First-principles data

With GGA-PBEsol, we obtain for AlInN₂ (P3m1, trigonal) a mean atomic volume of 12.9 Å³ per atom.
Calculations on Sr2IrO4 (I4/mmm) with r²SCAN yield a density of states within about 0.2 eV of the Fermi energy of 0.527 states/eV per atom.
With HSE06, we obtain for B20 RuSi (remark: doubtful: the step to a band edge, which was taken from another method's bands, may not hold here) a calculated smallest direct gap of 0.702 eV. Measurements on it find a band gap of 0.26 eV (electrical transport).
With GGA-PBE, we obtain for Ca4AsNbS8 (C2/m) (remark: without LO-TO splitting) a highest Γ-point phonon frequency of 347 cm⁻¹.
With PBE+D3, we obtain for In2B3N5 (Imm2) a formation energy per atom of -0.24 eV/atom.
With HSEsol, we obtain for Hf₃S₄Se₂ (P3̄m1, trigonal) a calculated smallest direct gap of 1.678 eV.
Calculations on HfTa₂TiO₈ (Cmmm, orthorhombic) with SevenNet-l3i5 (machine-learned potential) yield a minimum optical phonon frequency ω_min at the Γ point (imaginary modes negative) of 76.38 cm⁻¹.
With r²SCAN, we obtain for 4H-SrMnO₃ (remark: not the ground state; doubtful: it includes the strain energy of another functional's geometry) a formation energy per atom of -2.62 eV/atom.
Calculations on hexagonal Ni₂In (10 GPa) with GGA-PBEsol (remark: doubtful: the average over energy may be far from the value at the Fermi level itself, and can even change the other way) yield a density of states within about 0.2 eV of the Fermi energy of 0.631 states/eV per atom.
Calculations on Sn₂Pt₂S₇Se (P3m1, trigonal) with LDA yield a calculated smallest direct gap of 1.122 eV.
Calculations on MnCoSe (F4̄3m, cubic) with SevenNet-l3i5 (machine-learned potential) yield a minimum optical phonon frequency ω_min at the Γ point (imaginary modes negative) of 115.6 cm⁻¹.
Calculations on InGa3O6 (Cm) (+1.5% biaxial strain in the (001) plane) with SevenNet-0 (machine-learned potential) yield a mean atomic volume of 12.1 Å³ per atom.
Calculations on MgGeN₂ (P3m1, trigonal) (biaxial ε∥ = +3%, (0001) plane) with GGA-PBEsol (remark: without LO-TO splitting) yield a highest Γ-point phonon frequency of 787 cm⁻¹.
With GGA-PBEsol, we obtain for La₃InC (Pm3̄m, cubic) a VRH Poisson's ratio of 0.248, a speed of sound (longitudinal, polycrystalline) of 4.079 km/s, a transverse wave speed cT in a polycrystalline solid of 2.361 km/s and a Debye temperature (elastic) of 258.3 K.
With PBE+D3, we obtain for PbHgSSe (Pmm2) (at 4.5 GPa) a density of states within about 0.2 eV of the Fermi energy of 0.210 states/eV per atom and a mean magnitude of the group velocity on the Fermi surface of 7.522 10⁵ m/s.
With LAK, we obtain for Co₂SiGe (Pmc2₁, orthorhombic) (-0.8% [100] uniaxial strain) a density of states within about 0.2 eV of the Fermi energy of 0.581 states/eV per atom.
Calculations on ZnSiN2 (P3m1) (+3% biaxial strain in the (11-20) plane, other dimensions held) with GGA-PBE yield a strain energy per atom of 21.98 meV per atom and an average of the two in-plane principal stresses (tension taken as positive) of 10.13 GPa.
With r²SCAN, we obtain for FePd (Pm3̄m, cubic) (remark: not the ground state) a mean atomic volume of 14.0 Å³ per atom.
With GGA-PBE, we obtain for TaSi (Cmmm) a mean atomic volume of 15.8 Å³ per atom.
Calculations on Li₁₆Nb₂N₈O (R3̄, rhombohedral) with SevenNet-0 (machine-learned potential) yield a formation energy per atom of -0.89 eV/atom.
With GGA-PBE, we obtain for MnFeCo₆ (P4/mmm, tetragonal) a density of states within about 0.2 eV of the Fermi energy of 1.408 states/eV per atom, a near-EF spin polarization of -24.25 % and a maximum local spin moment of 2.552 μB.
Calculations on half-Heusler LiZnP (+2.25% [110] uniaxial strain) with SCAN yield a mean atomic volume of 15.6 Å³ per atom. When unstrained LiZnP (F-43m) is measured, the volume is 16.08 Å³/atom (diffraction).
Calculations on In₅Bi₃ (I4/mcm, tetragonal) (-1.5% [110] uniaxial strain) with GGA-PBE yield a lattice parameter along the a axis of 8.382 Å, a unit-cell parameter c of 13.46 Å, a mass density of 8.439 g/cc, an average nearest-neighbor distance ⟨dNN⟩ of 3.267 Å, a shortest center-to-vertex distance in the In coordination polyhedron of 3.183 Å and a distance from In to its farthest first-shell neighbor of 3.938 Å. As measured, unstrained In5Bi3 (I4/mcm) has a = 8.544, c = 12.68 Å (X-ray powder diffraction).
Calculations on BaZn (Pm-3m) with GGA-PBEsol yield a mean atomic volume of 31.7 Å³ per atom.
With r²SCAN, we obtain for Co₂ZrSnH₆ (Amm2, orthorhombic) (ferromagnetic configuration) (remark: doubtful) a maximum local spin moment of 1.410 μB.
With LDA, we obtain for KTlCr₂F₆ (Fm3̄m, cubic) a calculated bandgap of 0.00 eV.
Calculations on InGa2Al3N6 (Cm) (-0.5% uniaxial strain along [001]) with r²SCAN yield a CBM effective mass of 0.25 m_0.
Calculations on Ag (Fm-3m) (at 6 GPa) with GGA-PBEsol yield a density of states within about 0.2 eV of the Fermi energy of 0.255 states/eV per atom, a mean magnitude of the group velocity on the Fermi surface of 14.38 10⁵ m/s, an intraband plasma frequency ωp (isotropic average) of 9.380 eV and a direction-averaged ρλ of 8.134 10⁻¹⁶ Ω m². In the lab, Ag (Fm-3m) at ambient pressure shows a plasma energy of 9.1 eV (Drude, interband term separate).
Calculations on TiMoSi₄ (P2/c, monoclinic) with LDA yield a calculated bandgap of 0.00 eV.
With GGA-PBE, we obtain for SnP₃ (R3̄m, rhombohedral) (+3% [0001] uniaxial strain) a density of states within about 0.2 eV of the Fermi energy of 0.232 states/eV per atom, a strain energy per atom of 1.959 meV per atom and a σ_uniaxial (tensile > 0) of 0.866 GPa.
With SevenNet-0 (machine-learned potential), we obtain for Li2NbOsO6 (R3) (remark: without LO-TO splitting) a highest Γ-point phonon frequency of 751 cm⁻¹.
With PW91, we obtain for FeMnB₂ (Amm2, orthorhombic) a density of states within about 0.2 eV of the Fermi energy of 0.540 states/eV per atom, a mean magnitude of the group velocity on the Fermi surface of 2.988 10⁵ m/s, a near-EF spin polarization of -28.55 % and a maximum local spin moment of 1.790 μB.